First-principles data

Crystal; Space group; Case; Functional; Remark; Result; measured
GeSc2Se4; -; atomically thin sheet, +1.5% biaxial strain in its plane; vdW-DF-C09; doubtful; ionization potential 5.02 eV; -
FePt3; R-3m, rhombohedral; -; GGA-PBEsol; -; calculated band gap 0.00 eV; -
Ge2SnTe3; P-3m1, trigonal; -; HSE; -; calculated band gap 0.22 eV; -
CdSe; Fm-3m; -; LDA; -; "Poisson's ratio (Hill average) 0.314; longitudinal speed of sound in a polycrystal 4.105 km/s; transverse speed of sound in a polycrystal 2.139 km/s; elastic Debye temperature 256.3 K"; CdSe (P63mc): Poisson's ratio 0.37, longitudinal speed of sound 3.63 km/s, transverse speed of sound 1.54 km/s (300 K), Debye temperature 181 K
Ge4SSeTe2; Pm, monoclinic; -; LDA; doubtful: the gap is so narrow that the bands may be inverted; hole mass (harmonic mean over directions) 0.177 m_e; -
In8P3As5; Pm; Pm order with 50% unlike pairs; GFN1-xTB (tight binding); -; volume 27.5 Å³/atom; -
Bi2SeTe2; -; atomically thin sheet; r²SCAN; -; ionization potential 5.67 eV; -
AsSe2Te2V; P2/m, monoclinic; on the lattice of SbVSe2Te2; PBE+D3(BJ); -; "density of states within about 0.4 eV of the Fermi level 0.516 states/eV per atom; largest spin moment on one atom 1.094 μB"; -
SSeZr; -; atomically thin sheet; rSCAN; doubtful; electron affinity 5.14 eV; -
CO8Ti3; R3m, rhombohedral; -; GGA-PBE; -; calculated smallest direct gap 2.606 eV; -
HfRh3; Pm-3m; -3.6% biaxial strain in the (001) plane; r²SCAN; -; lowest optical phonon at the zone centre (negative if imaginary) 126.3 cm⁻¹; -
Mg6O7Zn; R-3m, rhombohedral; +0.5% biaxial strain in the (11-20) plane; rigid-ion Morse (force field); -; "energy relative to the unstrained cell 0.503 meV/atom; mean in-plane stress, positive in tension 1.694 GPa"; -
bunsenite (NiO); -; +1.2% biaxial strain in the (001) plane; GGA-PBE; "not the ground state; doubtful"; "density of states within about 0.2 eV of the Fermi level 0.692 states/eV per atom; mean Fermi velocity 3.196 10⁵ m/s; spin polarisation near the Fermi level -6.41 %; largest spin moment on one atom 1.287 μB; energy relative to the unstrained cell 3.645 meV/atom; mean in-plane stress, positive in tension -0.915 GPa"; unstrained NiO (Fm-3m): ordered moment 2 μB (for Ni, bulk)
HgMg3S3Se; P3m1, trigonal; -; GGA-PBE; -; formation energy -1.06 eV/atom; -
Cl8Li6Zn; Fm-3m, cubic; -; MACE-MPA-0 (machine-learned potential); -; "shear modulus (Hill average) 17.51 GPa; Young's modulus (Hill average) 44.39 GPa; elastic constant C11 49.36 GPa; elastic constant C12 23.05 GPa; elastic constant C44 21.21 GPa; Poisson's ratio (Hill average) 0.268"; -
tetragonal OPb; -; -; rev-vdW-DF2; -; volume 20.5 Å³/atom; volume 19.68 Å³/atom (77 K, diffraction)